DFT results

Crystal; Space group; Method; Remark; Result; observed
orthorhombic PbGaNiY5; Fmmm; DFT-r2SCAN; the magnetic order is undecided; "largest local moment 0.08 μB; μ_0M_s 0.01 T; absolute spin polarisation at the Fermi level 0.0 %; energy change from FM to the most stable non-FM ordering 2 meV per magnetic atom"; -
hexagonal Zn2IrOs; P6_3/mmc; DFT-r2SCAN; -; "largest local moment 0.68 μB; μ_0M_s 0.00 T; absolute spin polarisation at the Fermi level 0.0 %; energy change from FM to the most stable non-FM ordering -12 meV per magnetic atom"; -
monoclinic UCdF6; P2_1/m; DFT-r2SCAN; -; "largest local moment 1.66 μB; μ_0M_s 0.00 T; energy change from FM to the most stable non-FM ordering -1 meV per magnetic atom"; -
Co5H; C2221; DFT-r2SCAN; -; "largest local moment 1.79 μB; μ_0M_s 1.81 T; absolute spin polarisation at the Fermi level 61 %; energy change from FM to the most stable non-FM ordering 123.1 meV per magnetic atom"; -
orthorhombic Mn2SrO3; Immm; r2SCAN+U; -; "largest local moment 3.99 μB; μ_0M_s 0.00 T; energy change from FM to the most stable non-FM ordering -107 meV per magnetic atom"; -
orthorhombic MnBaO2; Cmce; r2SCAN+U; -; "largest local moment 3.83 μB; μ_0M_s 0.00 T; energy change from FM to the most stable non-FM ordering -183 meV per magnetic atom"; -
CeB2C2; P4/mbm; DFT-r2SCAN; -; "largest local moment 0.80 μB; absolute spin polarisation at the Fermi level 0.0 %"; ordered moment = 1.5 μB (for Ce, 4.7 K, neutron powder diffraction)
orthorhombic Co2YLi; Pmma; DFT-r2SCAN; -; "largest local moment 1.83 μB; μ_0M_s 0.00 T; absolute spin polarisation at the Fermi level 0.0 %; energy change from FM to the most stable non-FM ordering -9 meV per magnetic atom"; -
MnOsSi; Pnma; DFT-r2SCAN; -; "largest local moment 3.75 μB; μ_0M_s 0.00 T; absolute spin polarisation at the Fermi level 0.0 %; energy change from FM to the most stable non-FM ordering -103 meV per magnetic atom"; -
orthorhombic NaTcO5P; Pna2_1; DFT-r2SCAN; -; "largest local moment 1.29 μB; μ_0M_s 0.00 T; energy change from FM to the most stable non-FM ordering -304 meV per magnetic atom"; -
Li2ScVSn2; P-3m1; DFT-r2SCAN; -; "largest local moment 2.58 μB; μ_0M_s 0.00 T; absolute spin polarisation at the Fermi level 0.0 %; energy change from FM to the most stable non-FM ordering -63.9 meV per magnetic atom"; -
monoclinic UYbCe2O6; P2_1/c; r2SCAN+U; -; "largest local moment 1.67 μB; μ_0M_s 0.30 T; energy change from FM to the most stable non-FM ordering 3 meV per magnetic atom"; -